| crystal | symmetry | case | experiment | method | remark | average volume per atom [Å^3/atom] |
|---|---|---|---|---|---|---|
| Co₃GeSi₄ | R3 | - | - | r2SCAN+rVV10 | - | 12.0 |
| stannite Cu2MnSnS4 | I-42m | -0.75% uniaxial strain along [100] | - | GGA-PBE | - | 20.7 |
| BiO₆ScSn₂ | Imm2 | - | - | SevenNet-0 (machine-learned potential) | - | 15.6 |
| ScBN2 | C2/m | - | - | rev-vdW-DF2 | - | 9.2 |
| In | I4̄3d | - | In (I4/mmm): volume = 25.49 Å³/atom (diffraction) | rSCAN | - | 26.6 |
| Co₂GeNiSi | P6̄m2 | -1.5% (0001) biaxial strain | - | SevenNet-l3i5 (machine-learned potential) | - | 12.1 |
| MnNd₂O₄ | Fmmm | - | - | MACE-MPA-0 (machine-learned potential) | doubtful: it relaxed to a cell whose proportions differ from the given one's by over 8% | 13.9 |
| RbAgF3 | Pm-3m | -0.5% uniaxial strain along [111] | unstrained RbAgF3 (I4/mcm): volume = 16.94 Å³/atom (diffraction) | GGA-PBEsol | - | 16.2 |
| HfZr2TiO8 | I-4 | +3% uniaxial strain along [001] | - | GGA-PBEsol | - | 11.1 |
| GaInP₂ | P3m1 | - | - | GGA-PBE | - | 23.8 |
| MoN₂Nb | P3̄m1 | under an applied pressure of 15 GPa | - | PET-OMAD-S (machine-learned potential) | - | 9.8 |
| Al₂As₆Ga₃In | Cm | - | - | GGA-PBEsol | - | 24.2 |